orthorhombic platinum monosilicide (#62) was studied in HISS, where its cell volume per atom equals 14.7 A^3/atom. Experiment gives it a volume of 14.79 Å³/atom (diffraction).
Within r2SCAN+D3(BJ)+SOC, a sheet of TeSe<sub>2</sub> (#5) (2-layer-thick film) is found to have an electron effective mass m* of 0.57 m_0.